Simulation summary

At the HSE06 level, PrSeCl (P4/nmm) (at the lattice parameters of PrTeCl) shows a calculated energy band gap of 1.79 eV. According to B3PW91, Cs2PbO2 (P-1) has a calculated energy band gap of 3.14 eV. According to vdW-DF-C09, SrPbZrVO6 (F-43m) has a calculated energy band gap of 0.00 eV. According to r2SCAN, reidite (ZrSiO4) ((110)-plane biaxial strain: -0.75%) has a calculated energy band gap of 4.74 eV. Measurements on unstrained ZrSiO4 (I41/amd) find a band gap of 7.1 eV (estimate from synchrotron-excited luminescence spectra).